Computed values

Compound, Symmetry, System, measured, Functional, Remark, Atomic volume [Å^3/atom]
Ba2LaTaO6, C2/m, +2% biaxial strain in the (001) plane, -, PBEsol, -, 16.3
PbCaZrTiO6, #216, -, -, PBEsol, -, 12.8
GeSi5, #12, -0.5% uniaxial strain along [001], -, GFN1-xTB (tight binding), -, 22.3
TiAl, #187, +1% biaxial strain in the (0001) plane, -, PBE, -, 16.9
Nb7Cu6, #166, -, -, SevenNet-0 (machine-learned potential), -, 15.2
Th3Ge2, P4/mbm, -2.25% biaxial strain in the (001) plane, unstrained Th3Ge2 (P4/mbm): volume = 26.51 Å³/atom (diffraction), PET-OMat-S (machine-learned potential), -, 26.0
InGa3Se4, #156, +2.4% uniaxial strain along [11-20], -, revPBE+D3(BJ), -, 26.1
Ga3Al2P3As2, Imm2, -, -, PET-MAD-S 1.6 (machine-learned potential), -, 21.3
Sc2InGaO6, #146, -, -, PET-OMAD-S (machine-learned potential), -, 11.4
HfPtCl6, #149, at 3 GPa, -, PBE+D3(BJ), -, 21.1
ScGaAl2O6, #146, +0.5% uniaxial strain along [0001], -, MACE-MPA-0 (machine-learned potential), -, 9.7
RuSi, P63/mmc, at 4.5 GPa, -, PBE, -, 14.0
CSi3, #156, -, -, PET-MAD-S 1.6 (machine-learned potential), -, 14.6
In2AsSb, #115, -, -, vdW-DF-cx, -, 32.1
Cu2O, #224, -, volume = 12.97 Å³/atom (diffraction), rigid-ion Morse (force field), -, 13.0
NaMoSO, #160, -, -, PBEsol, -, 13.4
Mn3Fe3O8, R-3m, -, -, MACE-MPA-0 (machine-learned potential), not the ground state, 11.9
ScAlP2, #123, -, -, SevenNet-l3i5 (machine-learned potential), -, 17.6
RbCaHfNbO6, #216, -, -, LDA, -, 12.9
MoWSe4, #187, -, -, PBE+D3(BJ), -, 20.1
Y2MnAlO6, #148, -, -, PBE, -, 10.9
Na3ScI6, #225, at 3 GPa, -, PBEsol, -, 35.1
SrAl2TiO6, #121, -, -, SevenNet-l3i5 (machine-learned potential), -, 10.2
NaCaSb, P4/nmm, -, -, MACE-MPA-0 (machine-learned potential), -, 33.7